Simulation summary

HfZr2Zn3 (P4/mmm) by HSE06 => ΔEf -0.3 eV atom⁻¹
NbWAl (Fmm2) by MACE-MPA-0 (machine-learned potential) => ΔEf -0.1 eV atom⁻¹
rock-salt PbSe, (110) in-plane biaxial strain of -1.2% by vdW-DF2 => average volume per atom 32 Å³/atom [measured: unstrained PbSe (Fm-3m): volume = 28.67 Å³/atom (298 K, diffraction)]
Hf2CN4 (P-3m1) by HSE06 => computed Eg^dir 3.864 eV